When SiO2 (P3121) is measured, the volume is 12.58 Å³/atom (diffraction).
Q: What does GGA-PBE give for SiO2 (Pna21, #33)?
A: The average volume per atom is 15.6 Å³ per atom.

Q: What does GGA-PBE give for Bi2AlGaO6 (R3)?
A: The average electron effective mass is 0.50 mₑ.

Q: What does MS2 give for ScHf2Nb (Pmm2) (-2% biaxial strain in the (001) plane)?
A: The average volume per atom is 20.7 Å³ per atom.

Q: What does GGA-PBEsol give for VNb3N4 (R-3m) (at 5 GPa)?
A: The a-axis lattice constant is 3.033 Å, the c-axis lattice parameter is 29.69 Å, the ρ is 8.123 g/cm3, the mean NN distance is 2.132 Å, the shortest Nb–neighbor distance in the first coordination shell is 2.167 Å and the largest Nb–ligand distance in the first coordination shell is 2.173 Å.

Q: What does GGA-PBE give for NbN (niobium nitride) (P-62m, #189)?
A: The DOS near EF (about ±0.2 eV) is 0.146 states/eV per atom.

Task: estimate the GFN1-xTB (tight binding) result for ordered Sn0.25Si0.75 (Fmm2, #42) (+3.6% [100]/[001] shear strain) (remark: without LO-TO splitting).
Answer: highest phonon wavenumber at q = 0 (without LO–TO splitting) 474 cm⁻¹

Task: estimate the AM05 result for LiMgGa2Ge2 (P3m1).
Answer: DOS near EF (about ±0.2 eV) 0.291 states/eV per atom

As measured, AlF3 (R-3c) has a band gap of 11.0 eV (approximate value).
Q: What does r2SCANh give for alpha-AlF3?
A: The theoretical lowest direct bandgap is 9.548 eV.

Q: What does HSEsol give for a two-dimensional (2D) nanosheet of NiSnO2Cl2?
A: The largest on-site spin moment is 1.660 μ_B.

Task: estimate the PET-OMat-S (machine-learned potential) result for the W-Co-Cu-Al compound W2Co2CuAl3 (Pmmm, #47) (remark: doubtful: it relaxed to a cell whose proportions differ from the given one's by over 8%).
Answer: average volume per atom 13.5 Å³ per atom

In the lab, ScAl3 (Pm-3m) shows a formation enthalpy of -174 kJ/mol (L12 ordered cubic, 300 K).
Task: estimate the PET-OMAD-S (machine-learned potential) result for L12 ScAl3 (Pm-3m).
Answer: E_f -0.47 eV/atom

Measurements on unstrained W0.5Mo0.5S2 (alloy, P63/mmc) find a band gap of 1.4 eV (photoluminescence at ambient conditions).
Q: What does GFN1-xTB (tight binding) give for ordered W0.5Mo0.5S2 (Pm, #6) (ε_biax = +2.25% in the (001) plane)?
A: The theoretical band gap is 1.05 eV.

Experiment gives unstrained BaGa2As2 (P21/c) a volume of 25.62 Å³/atom (200 K, diffraction).
Q: What does GGA-PBEsol give for BaGa2As2 (barium gallium arsenide) (P21/c, #14) (ε_biax = -1.5% in the (010) plane)?
A: The average volume per atom is 24.9 Å³ per atom.

Task: estimate the WC result for HfZrTiN3 (hafnium zirconium titanium nitride) (P3m1, #156) (ε_biax = -1.6% in the (0001) plane).
Answer: DOS near EF (about ±0.4 eV) 0.345 states/eV per atom

Q: What does r²SCAN give for ThInTe (thorium indium telluride) (P4/nmm, #129) (at the lattice parameters of ThBiTe)?
A: The mean NN distance is 3.264 Å and the average In-site bond length (8 nearest neighbors) is 3.314 Å.

In the lab, BaTiO3 (P4mm) shows an electron mass of 6.5 m_e (n-type).
Task: estimate the r²SCAN result for cubic perovskite BaTiO3 (ε_[110] = -1.2%, uniaxial) (remark: doubtful: the result may have an error that comes from the set-up or the analysis).
Answer: average electron effective mass 0.64 mₑ

Task: estimate the HSE06@PBE result for InHgAsS3 (Cc, #9) (ε_biax = -0.75% in the (001) plane).
Answer: theoretical band gap 1.44 eV

In experiments on ScN (Fm-3m), the electronic permittivity is 8.3 (film, spectroscopic ellipsometry) and the refractive index is 2.46.
Q: What does GGA-PBEsol give for layered hexagonal ScN (remark: doubtful)?
A: The mean electronic dielectric constant ε∞ is 8.424 and the isotropically averaged refractive index n(λ → ∞) is 2.902.

Q: What does GGA-PBE give for ordered Mg0.5Zn0.5O (P3m1, #156)?
A: The a-axis lattice constant is 3.279 Å, the c-axis lattice parameter is 10.54 Å, the ρ is 4.119 g/cm3, the mean NN distance is 1.995 Å, the shortest O–neighbor distance in the first coordination shell is 1.984 Å and the largest O–ligand distance in the first coordination shell is 2.011 Å.

Q: What does DFT-LDA give for a two-dimensional (2D) nanosheet of GeCrTe3 (biaxial in-plane strain ε = +3.2%)?
A: The magnetic moment is 0.60 μB/atom.

Task: estimate the HSE06@PBE result for a two-dimensional (2D) nanosheet of ordered Ge0.5Sn0.5O.
Answer: ionization energy 5.88 eV

Q: What does HSE06@PBE give for Sb2Si3O9 (P63/m)?
A: The theoretical lowest direct bandgap is 5.664 eV.

Q: What does GGA-PBE give for Sn2GeSiO8 (Pmmm, #47)?
A: The theoretical lowest direct bandgap is 1.106 eV.

Task: estimate the DFT-LDA result for ScNi5 (P6/mmm).
Answer: magnetic moment 0.00 μB/atom

Q: What does GGA-PBE give for Al3P2As (P3m1)?
A: The average electron effective mass is 0.33 mₑ.

Q: What does GGA-PBEsol give for ordered Ta0.25Nb0.75Co2 (R3m, #160) ((0001) in-plane biaxial strain of +3%, no out-of-plane cell relaxation)?
A: The DOS near EF (about ±0.4 eV) is 1.594 states/eV per atom, the elastic strain energy is 39.80 meV per atom and the average in-plane normal stress (+ tensile, − compressive) is 15.96 GPa.

Q: What does WC give for CsPbClBr2 (P4/mmm, #123)?
A: The E_f is -1.58 eV/atom.

Q: What does GGA-PBEsol give for the W-Ti-Al compound WTiAl10 (P312, #149) (ε_[0001] = -1%, uniaxial)?
A: The elastic strain energy is 1.130 meV per atom and the uniaxial stress σ (positive in tension) is -2.049 GPa.

Task: estimate the vdW-DF result for VTaNbC3 (vanadium tantalum niobium carbide) (P3m1, #156).
Answer: DOS near EF (about ±0.2 eV) 0.425 states/eV per atom

Task: estimate the PET-MAD-S 1.6 (machine-learned potential) result for ordered Ta0.5Nb0.5P (Cm, #8) (at 6 gigapascals).
Answer: average volume per atom 15.3 Å³ per atom

Task: estimate the r²SCAN result for AlCd2InO5 (P63/mmc) (on the lattice of ScCd2InO5).
Answer: mean NN distance 2.156 Å and average Al-site bond length (6 nearest neighbors) 2.192 Å

Task: estimate the GGA-PBE result for BaSrZr2O6 (Fm-3m).
Answer: theoretical lowest direct bandgap 3.304 eV